Relaxed structures from a DFT study of interstitial Au in InP (F-43m)

They can include metastable forms and reference structures, such as a clean host or a free molecule. Learned potentials proposed many of the starting structures, and made any amorphous part.

A periodic cell (AuIn27P27, charge +1), relaxed in r2SCAN+rVV10 with forces of up to 0.14 eV/Å left:
55
Lattice="-8.8286 0 8.8286 0 8.8286 8.8286 -8.8286 8.8286 0" pbc="T T T"
In -8.763 5.918 2.867
In -0.073 2.949 2.993
In -2.901 5.794 2.984
In -5.819 8.878 3.11
P -4.414 4.356 4.408
P -7.328 7.34 4.412
P -10.317 10.244 4.414
In -8.784 2.978 5.809
In -0.064 5.804 5.816
In -11.714 5.907 5.81
In -5.858 5.865 5.868
In -8.806 8.812 5.873
In -11.789 11.713 5.886
P -7.34 4.407 7.327
P -10.269 7.334 7.329
P -4.391 7.348 7.318
P -7.325 10.286 7.316
P -10.311 13.193 7.336
P -13.259 10.247 7.353
In -5.82 14.519 8.75
In -5.88 2.961 8.806
In -8.805 5.874 8.801
In -2.941 5.869 8.786
In -11.714 8.81 8.803
In -5.867 8.816 8.788
In -0.176 8.868 8.753
In -8.806 11.746 8.784
Au -15.174 8.337 9.289
P -10.284 4.39 10.263
P -13.148 7.31 10.308
P -7.338 7.344 10.261
P -10.27 10.291 10.266
P -4.394 10.281 10.255
P -16.209 10.356 10.309
P -13.228 13.239 10.267
P -7.334 13.198 10.262
P -10.31 16.165 10.266
In -5.879 5.877 11.727
In -8.806 8.819 11.723
In -2.952 8.809 11.736
In -5.867 11.736 11.733
In -11.709 11.81 11.707
P -10.285 7.35 13.201
P -7.347 10.283 13.197
P -13.146 10.365 13.242
P -16.17 13.221 13.205
P -10.238 13.277 13.167
P -13.236 16.16 13.2
In -5.889 8.803 14.646
In -11.752 8.807 14.679
In -14.705 11.77 14.68
P -10.31 10.357 16.079
P -13.156 13.207 16.086
P -16.215 16.132 16.084
In -11.758 11.759 17.629

A periodic cell (AuIn27P27, atomic moments summing to 0.6 μB), relaxed in r2SCAN+rVV10 with forces of up to 0.17 eV/Å left:
55
Lattice="-8.8286 0 8.8286 0 8.8286 8.8286 -8.8286 8.8286 0" pbc="T T T"
In -0.03 0.017 0.039
In -2.887 2.887 0.037
In -5.875 5.866 0.035
In -2.873 0.036 2.888
In -0.034 2.89 2.884
P -4.405 4.403 4.407
P -7.345 7.345 4.404
P -10.287 10.298 4.418
In -11.72 5.875 5.871
In -5.877 5.879 5.876
In -0.023 5.868 5.876
In -8.819 8.82 5.871
In -5.875 11.712 5.872
In -11.769 11.761 5.878
P -7.343 4.399 7.345
P -4.401 7.344 7.347
P -13.233 10.276 7.344
P -10.282 7.354 7.353
P -7.353 10.275 7.357
P -10.297 13.218 7.357
In -8.81 5.88 8.81
In -11.762 8.822 8.818
In -5.87 8.818 8.821
In -14.698 11.758 8.809
In -8.82 11.757 8.819
In -11.759 14.709 8.819
P -10.293 4.436 10.291
P -7.348 7.35 10.286
P -13.228 7.356 10.296
P -16.163 10.292 10.285
P -10.282 10.277 10.287
P -4.417 10.291 10.297
P -13.221 13.218 10.283
P -7.357 13.215 10.303
P -10.289 16.166 10.292
In -5.868 5.874 11.729
In -11.749 11.757 11.75
In -11.769 5.89 11.772
In -14.709 8.823 11.761
In -8.813 8.819 11.763
In -5.879 11.759 11.774
In -8.819 14.708 11.762
P -10.29 7.355 13.233
P -13.217 10.28 13.219
P -7.342 10.273 13.238
P -16.226 13.179 13.178
P -10.278 13.215 13.225
P -13.167 16.219 13.171
In -11.76 8.823 14.71
In -8.81 11.754 14.702
Au -14.688 14.673 14.699
In -14.702 17.632 14.705
P -10.283 10.287 16.169
P -13.179 13.179 16.229
P -16.227 16.202 16.234
